{"compound": "Ag4AsSbSr", "space_group": "R3m, #160", "system": "-0.8% [0001] uniaxial strain", "method": "PBE+D4", "atomic volume [Å^3/atom]": 21.7}
{"compound": "trigonal Se", "space_group": "P3221", "system": "+1% biaxial strain in the (0001) plane", "method": "PBE+D3(BJ)", "atomic volume [Å^3/atom]": 24.8, "measured": "unstrained Se (P3121): volume = 26.10 Å³/atom (diffraction)"}